{"compound": "CoPtFe2", "space_group": "Cmmm", "method": "SevenNet-0 (machine-learned potential)", "Voigt–Reuss–Hill shear modulus [GPa]": 61.66, "E_Hill [GPa]": 151.1, "ν (Hill average)": 0.225, "longitudinal wave speed c_L in a polycrystal [km s⁻¹]": 3.786, "transverse elastic wave velocity in the polycrystal [km s⁻¹]": 2.255, "elastic-constant Debye temperature T_D [K]": 320.1}
{"compound": "CdCs3Cl5", "space_group": "I4/mcm", "method": "DFT (PBEsol)", "Voigt–Reuss–Hill shear modulus [GPa]": 6.98, "E_Hill [GPa]": 17.68, "single-crystal elastic constant C11 [GPa]": 18.34, "single-crystal elastic constant C12 [GPa]": 7.59, "single-crystal elastic constant C13 [GPa]": 10.46}
{"compound": "2H-SiC", "space_group": "P63mc", "experiment": "SiC (6H, P63mc): Poisson's ratio = 0.169 (298 K, isotropic aggregate average from single-crystal elastic constants); SiC (alpha, P63mc): Knoop hardness = 2480 kgf/mm² (abrasive grade, about 98% SiC); SiC (phase not stated): shear modulus = 168.3 GPa (298 K, sample density 3.128 g/cm3), Young's modulus = 410 GPa (ceramic, sintered), longitudinal speed of sound = 11.82 km/s (ceramic, 293 K, sintered)", "method": "non-SCC DFTB (tight binding)", "Voigt–Reuss–Hill shear modulus [GPa]": 186.9, "E_Hill [GPa]": 424.9, "ΔE relative to R3m [meV/atom]": 11.54, "ν (Hill average)": 0.137, "theoretical Vickers hardness (H_v, empirical model) [GPa]": 28.22, "longitudinal wave speed c_L in a polycrystal [km s⁻¹]": 11.87}
{"compound": "ordered Ga0.5In0.5Sb", "space_group": "P3m1", "method": "revPBE", "Voigt–Reuss–Hill shear modulus [GPa]": 21.76, "E_Hill [GPa]": 54.52, "single-crystal elastic constant C11 [GPa]": 67.20, "single-crystal elastic constant C12 [GPa]": 24.00, "single-crystal elastic constant C13 [GPa]": 16.88, "single-crystal elastic constant C33 [GPa]": 81.59}
{"compound": "Cu2AuAsSe4", "space_group": "P-42m", "method": "PET-MAD-S 1.6 (machine-learned potential)", "Voigt–Reuss–Hill shear modulus [GPa]": 15.06, "E_Hill [GPa]": 41.95, "single-crystal elastic constant C11 [GPa]": 81.88, "single-crystal elastic constant C12 [GPa]": 60.40, "single-crystal elastic constant C13 [GPa]": 56.86, "single-crystal elastic constant C33 [GPa]": 76.88}
{"compound": "PdAgLi2", "space_group": "Fm-3m", "method": "PET-MAD-S 1.6 (machine-learned potential)", "Voigt–Reuss–Hill shear modulus [GPa]": 21.43, "E_Hill [GPa]": 57.69, "single-crystal elastic constant C11 [GPa]": 73.75, "single-crystal elastic constant C12 [GPa]": 56.96, "single-crystal elastic constant C44 [GPa]": 39.34, "ν (Hill average)": 0.346}
{"compound": "Ni2FeCr", "space_group": "P4mm", "method": "MACE-MPA-0 (machine-learned potential)", "Voigt–Reuss–Hill shear modulus [GPa]": 81.69, "E_Hill [GPa]": 214.1, "single-crystal elastic constant C11 [GPa]": 329.1, "single-crystal elastic constant C12 [GPa]": 95.32, "single-crystal elastic constant C13 [GPa]": 136.3, "single-crystal elastic constant C33 [GPa]": 300.6}
{"compound": "NiPdSi2", "space_group": "Pmn21", "method": "PET-OMat-S (machine-learned potential)", "Voigt–Reuss–Hill shear modulus [GPa]": 55.59, "E_Hill [GPa]": 148.4}
{"compound": "Al2YLuO6", "space_group": "P4/mmm", "method": "MACE-MPA-0 (machine-learned potential)", "Voigt–Reuss–Hill shear modulus [GPa]": 136.4, "E_Hill [GPa]": 332.3, "single-crystal elastic constant C11 [GPa]": 365.6, "single-crystal elastic constant C12 [GPa]": 113.0, "single-crystal elastic constant C13 [GPa]": 111.2, "single-crystal elastic constant C33 [GPa]": 368.4}
{"compound": "WVGeSi3", "space_group": "Amm2", "method": "PET-OMAD-S (machine-learned potential)", "Voigt–Reuss–Hill shear modulus [GPa]": 145.7, "E_Hill [GPa]": 347.4, "ν (Hill average)": 0.192, "longitudinal wave speed c_L in a polycrystal [km s⁻¹]": 6.868, "transverse elastic wave velocity in the polycrystal [km s⁻¹]": 4.240, "elastic-constant Debye temperature T_D [K]": 586.6}
{"compound": "ordered RuGe0.25Si0.75", "space_group": "R3", "method": "PET-OMat-S (machine-learned potential)", "Voigt–Reuss–Hill shear modulus [GPa]": 83.13, "E_Hill [GPa]": 217.1, "single-crystal elastic constant C11 [GPa]": 319.4, "single-crystal elastic constant C12 [GPa]": 132.4, "single-crystal elastic constant C13 [GPa]": 109.8, "single-crystal elastic constant C33 [GPa]": 335.6}
{"compound": "MgZnO2", "space_group": "R-3m", "method": "DFT (PBE)", "Voigt–Reuss–Hill shear modulus [GPa]": 76.50, "E_Hill [GPa]": 197.7, "ΔE relative to Pmn21 [meV/atom]": 26.23}
{"compound": "B2NP", "space_group": "P-6m2", "method": "GFN1-xTB (tight binding)", "remark": "doubtful: it relaxed to a cell whose proportions differ from the given one's by over 8%", "Voigt–Reuss–Hill shear modulus [GPa]": 18.17, "E_Hill [GPa]": 51.61, "single-crystal elastic constant C11 [GPa]": 402.7, "single-crystal elastic constant C12 [GPa]": 392.1, "single-crystal elastic constant C13 [GPa]": 12.02, "single-crystal elastic constant C33 [GPa]": 30.93}
{"compound": "Ti2GeO6", "space_group": "C222", "method": "rigid-ion Morse (force field)", "Voigt–Reuss–Hill shear modulus [GPa]": 18.57, "E_Hill [GPa]": 52.40}
{"compound": "ordered AlP0.6As0.4", "space_group": "I-4m2", "method": "GFN1-xTB (tight binding)", "Voigt–Reuss–Hill shear modulus [GPa]": 33.70, "E_Hill [GPa]": 86.92, "single-crystal elastic constant C11 [GPa]": 121.8, "single-crystal elastic constant C12 [GPa]": 30.02, "single-crystal elastic constant C13 [GPa]": 54.34, "single-crystal elastic constant C33 [GPa]": 98.42}
{"compound": "WSTe", "space_group": "P-6m2", "method": "PBE+D3(BJ)", "Voigt–Reuss–Hill shear modulus [GPa]": 43.71, "E_Hill [GPa]": 104.8, "single-crystal elastic constant C11 [GPa]": 185.7, "single-crystal elastic constant C12 [GPa]": 51.48, "single-crystal elastic constant C13 [GPa]": 12.91, "single-crystal elastic constant C33 [GPa]": 69.89}
{"compound": "YbCa", "space_group": "Pmmn", "method": "PET-OMat-S (machine-learned potential)", "remark": "doubtful: it relaxed to a cell whose proportions differ from the given one's by over 8%", "Voigt–Reuss–Hill shear modulus [GPa]": 11.98, "E_Hill [GPa]": 31.18}
{"compound": "ordered Cd0.25Zn0.75S", "space_group": "P3m1", "method": "PET-MAD-S 1.6+D3(BJ) (machine-learned potential)", "Voigt–Reuss–Hill shear modulus [GPa]": 25.94, "E_Hill [GPa]": 69.52, "single-crystal elastic constant C11 [GPa]": 107.2, "single-crystal elastic constant C12 [GPa]": 55.28, "single-crystal elastic constant C13 [GPa]": 47.66, "single-crystal elastic constant C33 [GPa]": 139.6}
{"compound": "rhombohedral perovskite CsGeBr3", "method": "PBEsol+D3", "remark": "doubtful: this method may have relaxed the cell to another structure than the given one", "Voigt–Reuss–Hill shear modulus [GPa]": 18.09, "E_Hill [GPa]": 45.62, "single-crystal elastic constant C11 [GPa]": 54.52, "single-crystal elastic constant C12 [GPa]": 17.93, "single-crystal elastic constant C13 [GPa]": 22.94}
{"compound": "VZr2C", "space_group": "P63/mmc", "method": "PET-OMat-S (machine-learned potential)", "Voigt–Reuss–Hill shear modulus [GPa]": 45.09, "E_Hill [GPa]": 120.0, "single-crystal elastic constant C11 [GPa]": 204.1, "single-crystal elastic constant C12 [GPa]": 97.27, "single-crystal elastic constant C13 [GPa]": 78.33, "single-crystal elastic constant C33 [GPa]": 163.2}
{"compound": "NbP", "space_group": "Fm-3m", "method": "PET-OMAD-S (machine-learned potential)", "Voigt–Reuss–Hill shear modulus [GPa]": 50.33, "E_Hill [GPa]": 138.0, "ΔE relative to I41md [meV/atom]": 422.3, "ν (Hill average)": 0.371, "longitudinal wave speed c_L in a polycrystal [km s⁻¹]": 6.172, "transverse elastic wave velocity in the polycrystal [km s⁻¹]": 2.791}
{"compound": "ordered Ga0.5Al0.5N", "space_group": "R3m", "method": "DFT (PBE)", "Voigt–Reuss–Hill shear modulus [GPa]": 110.8, "E_Hill [GPa]": 276.4, "single-crystal elastic constant C11 [GPa]": 365.9, "single-crystal elastic constant C12 [GPa]": 108.0, "single-crystal elastic constant C13 [GPa]": 74.66}
{"compound": "rock-salt GeSe", "method": "DFT (r2SCAN)", "Voigt–Reuss–Hill shear modulus [GPa]": 49.75, "E_Hill [GPa]": 118.5, "single-crystal elastic constant C11 [GPa]": 176.4, "single-crystal elastic constant C12 [GPa]": 7.51, "single-crystal elastic constant C44 [GPa]": 34.39, "ν (Hill average)": 0.191}
{"compound": "TiMo3", "space_group": "Pm-3n", "method": "PET-OMat-S (machine-learned potential)", "Voigt–Reuss–Hill shear modulus [GPa]": 88.70, "E_Hill [GPa]": 232.4, "single-crystal elastic constant C11 [GPa]": 384.0, "single-crystal elastic constant C12 [GPa]": 113.6, "single-crystal elastic constant C44 [GPa]": 66.46, "ν (Hill average)": 0.310}
{"compound": "Ga5InAs6", "space_group": "P3m1", "method": "DFT (PBEsol)", "Voigt–Reuss–Hill shear modulus [GPa]": 37.31, "E_Hill [GPa]": 93.80, "single-crystal elastic constant C11 [GPa]": 118.3, "single-crystal elastic constant C12 [GPa]": 43.69, "single-crystal elastic constant C13 [GPa]": 28.54, "single-crystal elastic constant C33 [GPa]": 140.8}
{"compound": "ordered BiIn0.5Ga0.5O3", "space_group": "P-6m2", "method": "MACE-MPA-0 (machine-learned potential)", "Voigt–Reuss–Hill shear modulus [GPa]": 44.76, "E_Hill [GPa]": 120.8, "single-crystal elastic constant C11 [GPa]": 174.7, "single-crystal elastic constant C12 [GPa]": 110.4, "single-crystal elastic constant C13 [GPa]": 113.1, "single-crystal elastic constant C33 [GPa]": 188.1}
{"compound": "ordered Ga0.5Al0.5As0.5Sb0.5", "space_group": "Pmm2", "method": "DFT (PBEsol)", "Voigt–Reuss–Hill shear modulus [GPa]": 34.18, "E_Hill [GPa]": 86.20}
{"compound": "RbO3", "space_group": "I4/mcm", "method": "SevenNet-l3i5 (machine-learned potential)", "Voigt–Reuss–Hill shear modulus [GPa]": 6.95, "E_Hill [GPa]": 17.85, "single-crystal elastic constant C11 [GPa]": 23.02, "single-crystal elastic constant C12 [GPa]": 6.79, "single-crystal elastic constant C13 [GPa]": 9.29, "single-crystal elastic constant C33 [GPa]": 28.25}
{"compound": "SnMgN2", "space_group": "R3m", "method": "DFT (r2SCAN)", "Voigt–Reuss–Hill shear modulus [GPa]": 62.40, "E_Hill [GPa]": 161.2, "single-crystal elastic constant C11 [GPa]": 245.9, "single-crystal elastic constant C12 [GPa]": 88.98, "single-crystal elastic constant C13 [GPa]": 60.92, "single-crystal elastic constant C33 [GPa]": 246.3}
{"compound": "zinc-blende ZnS", "space_group": "F-43m", "experiment": "shear modulus = 30.9 GPa (isotropic average of measured elastic constants), Young's modulus = 74 GPa (polycrystal, standard CVD), C11 = 104 GPa (cubic, single crystal), C12 = 65.3 GPa (single crystal, 300 K), C44 = 46.1 GPa (zincblende, 300 K)", "method": "DFT (PBE)", "Voigt–Reuss–Hill shear modulus [GPa]": 33.28, "E_Hill [GPa]": 86.24, "single-crystal elastic constant C11 [GPa]": 97.60, "single-crystal elastic constant C12 [GPa]": 56.68, "single-crystal elastic constant C44 [GPa]": 46.11}
{"compound": "Co3TaLi4O8", "space_group": "R-3m", "method": "MACE-MPA-0 (machine-learned potential)", "Voigt–Reuss–Hill shear modulus [GPa]": 50.57, "E_Hill [GPa]": 132.6, "single-crystal elastic constant C11 [GPa]": 210.7, "single-crystal elastic constant C12 [GPa]": 97.88, "single-crystal elastic constant C13 [GPa]": 56.31, "single-crystal elastic constant C33 [GPa]": 211.4}
{"compound": "Bi5Zr4P3", "space_group": "Pm", "method": "PET-OMat-S (machine-learned potential)", "Voigt–Reuss–Hill shear modulus [GPa]": 18.90, "E_Hill [GPa]": 51.62}